Simulation summary

- V5MnSi2 (space group #115), +0.75% uniaxial strain along [001]: PBEsol volume 12 Å³/atom
- HgCd2SSe2 (space group Cm): LDA volume 27 Å³/atom
- CaSbS2F (space group P4/nmm): PET-MAD-S 1.6+D3(BJ) (machine-learned potential) volume 20 Å³/atom
- Cu2Al3 (space group #164), +2.4% uniaxial strain along [1-100]: PET-OMAD-S (machine-learned potential) volume 15 Å³/atom
- Pd2AuTe6 (space group #162), P-31m order with 33% unlike pairs: r²SCAN volume 25 Å³/atom
- PS2 (space group #12): MACE-MPA-0+D3(BJ) (machine-learned potential) volume 21 Å³/atom
- Sc4Ni6SnGe3 (space group Pm), at 3 GPa: MACE-MPA-0 (machine-learned potential) volume 15 Å³/atom
- TiPtS2Se2 (space group #164), -1.5% biaxial strain in the (11-20) plane: BEEF-vdW volume 23 Å³/atom
- MnSe (manganese monoselenide) (space group #194): MACE-MPA-0 (machine-learned potential) volume 20 Å³/atom [experimental value: MnSe (P63mc): volume = 24.70 Å³/atom (diffraction)]
- Ba8Cu3Au3Zn2 (space group #42), Fmm2 order with 25% unlike pairs: PET-OMat-S (machine-learned potential) volume 35 Å³/atom
- EuRh2 (space group Fd-3m), -1.2% biaxial strain in the (001) plane: BEEF-vdW volume 19 Å³/atom [experimental value: unstrained EuRh2 (Fd-3m): volume = 17.73 Å³/atom (diffraction)]
- Zr4TiTaN6 (space group #38), +2% biaxial strain in the (100) plane: PBEsol volume 11 Å³/atom
- NiAs-type AuSn, +2% biaxial strain in the (0001) plane: LAK volume 26 Å³/atom [experimental value: unstrained AuSn (P63/mmc): volume = 22.35 Å³/atom (diffraction)]
- HfNi6Ge6 (space group #191): PBEsol volume 13 Å³/atom
- cubic perovskite caesium lead bromide, +1% uniaxial strain along [110]: PBEsol volume 41 Å³/atom [experimental value: unstrained CsPbBr3 (Pm-3m): volume = 40.45 Å³/atom (diffraction)]
- Cs2U2O7 (caesium diuranate) (space group #12), +2.25% biaxial strain in the (001) plane: PBEsol volume 20 Å³/atom
- Hg3Zn2S5 (space group R3m), -1% biaxial strain in the (11-20) plane: Stillinger-Weber (force field) volume 23 Å³/atom
- TiW2CrN2 (space group #99): PBEsol volume 11 Å³/atom
- Ce2PdIn8 (space group P4/mmm): PET-OMat-S (machine-learned potential) volume 25 Å³/atom
- CdHgZn2S4 (space group #40): Stillinger-Weber (force field) volume 22 Å³/atom
- rhombohedral indium(II) selenide: r2SCAN+D3(BJ) volume 30 Å³/atom
- CaZn2O3 (space group #71), at 20 GPa: optB88-vdW volume 10 Å³/atom
- Mo5C3 (space group I4/mcm), at 4 GPa: PBEsol volume 11 Å³/atom
- CuMoFe2Pt4 (space group #123), +0.75% biaxial strain in the (001) plane: PBEsol volume 14 Å³/atom